DFT results

Calculations on hexagonal zinc sulfide (10-10) (slab thickness = 9.8 Å) with PBEsol yield an electron affinity of 3.67 eV. In the lab, ZnS (cubic, F-43m) shows an electron affinity of 3.9 eV (298 K).
With PBEsol, we obtain for MnNi2Si (Fm-3m) a density of states within about 0.4 eV of the Fermi level of 0.660 states/eV per atom, a spin polarisation near the Fermi level of -24.26 % and a largest spin moment on one atom of 3.197 μB.
Calculations on B1 rubidium fluoride with HSE06@PBE yield a calculated smallest direct gap of 7.604 eV. Measurements on it find a band gap of 10.3 eV (rock salt, mostly low-temperature values).
With PBEsol, we obtain for the Si_Al defect in Ag2AlGaTe4 (I-4) (substituted fraction x = 1/4) a calculated widest gap near the Fermi level of 0.221 eV and a calculated gap between filled and empty levels of 0.000 eV.
With PBEsol, we obtain for NaLi3Al4O8 (C2) a mean electronic relative permittivity of 2.739 and a long-wavelength refractive index (mean over directions) of 1.655.
Calculations on zinc-blende AlP (F-43m) with PBE yield a volume of 20.9 Å³/atom.
Calculations on the (11-20) surface of InAuNiSn (P3m1) (6.2 Å film) with PBE yield a calculated band gap of 0.00 eV.
With PBEsol0, we obtain for cubic spinel zinc gallate a calculated widest gap near the Fermi level of 5.006 eV and a calculated gap between filled and empty levels of 5.006 eV.
Calculations on the Cd_Al defect (next to 8 Al, 2 Ti and 2 W) in TiWAl6 (C2/m) (substituted fraction x = 1/18) with PBEsol yield a density of states within about 0.4 eV of the Fermi level of 0.302 states/eV per atom.
Calculations on ordered Zr0.5Ti0.5O2 (010) (Pc) (slab thickness = 14.9 Å) with PBEsol yield an electron affinity of 4.17 eV.
Calculations on the Ta_W defect in tetragonal tungsten disilicide (I4/mmm) (-3.6% (001) epitaxial strain, dopant fraction 1/9) with WC yield a density of states within about 0.4 eV of the Fermi level of 0.183 states/eV per atom.
With PBE, we obtain for In2AlAs2Sb (11-20) (P3m1) (slab thickness = 8.6 Å) (remark: doubtful: it includes the strain energy of another functional's geometry) a surface energy of 0.35 J/m2.
Calculations on ordered Sn0.25Si0.25Ge0.5 (11-20) (R3m) (H-passivated thin film, t = 4.1 Å) with PBE yield a calculated band gap of 2.02 eV.
Calculations on Cd8TeSe6S (F-43m) with PET-OMat-S+D3(BJ) (machine-learned potential) yield a formation energy of -0.53 eV/atom.
Calculations on Li2AgCl3 (010) (Immm) (slab thickness = 10.5 Å) with PW91 (remark: doubtful: it includes the strain energy of another functional's geometry) yield a surface energy of 0.08 J/m2.
With r2SCAN, we obtain for ThCu2Ge2 (100) (I4/mmm) (slab thickness = 4.1 Å) a density of states within about 0.2 eV of the Fermi level of 0.519 states/eV per atom.
With r2SCAN, we obtain for the neutral V_O defect in ordered Mg0.5Zn0.5O (R-3m) (64-atom host supercell, chemical potentials taken from the elemental phases) a formation energy of 5.65 eV.
Calculations on Sc2InCu3O6 (C2/m) with LDA+U (remark: doubtful) yield a hole mass (harmonic mean over directions) of 1.753 m_e.
With SevenNet-l3i5 (machine-learned potential), we obtain for SiTeS (I212121) a shear modulus (Hill average) of 12.09 GPa, a Young's modulus (Hill average) of 29.47 GPa, a highest zone-centre vibration of the computed cell of 456.3 cm⁻¹, an energy of mixing from SiS2 and SiTe2 in the I-42d structure of 33.67 meV/atom, a Poisson's ratio (Hill average) of 0.219 and a longitudinal speed of sound in a polycrystal of 3.086 km/s.
Calculations on K2Au3 (Immm) with r2SCAN yield a volume of 27.1 Å³/atom. Experiment gives it a volume of 27.04 Å³/atom (diffraction).
Calculations on the neutral V_Cl defect in tetragonal yttrium oxychloride (24-atom host supercell, chemical potentials taken from the elemental phases) with PBEsol (remark: doubtful: it includes the strain energy of another functional's geometry) yield a formation energy of 4.57 eV.
Calculations on tantalum arsenide (100) (I41md) (slab thickness = 3.5 Å) with PBEsol yield an ionization energy of 4.98 eV.
Calculations on ordered Hf0.5Ti0.5N (001) (Pmmn) (slab thickness = 12.5 Å) with PBE yield a density of states within about 0.2 eV of the Fermi level of 0.540 states/eV per atom.
With PET-OMat-S+D3(BJ) (machine-learned potential), we obtain for the neutral Ge_Si defect (site 2 of 2) in ordered Ge0.5Si2.5N4 (I-4) (28-atom host supercell, chemical potentials taken from the elemental phases) a formation energy of 2.30 eV.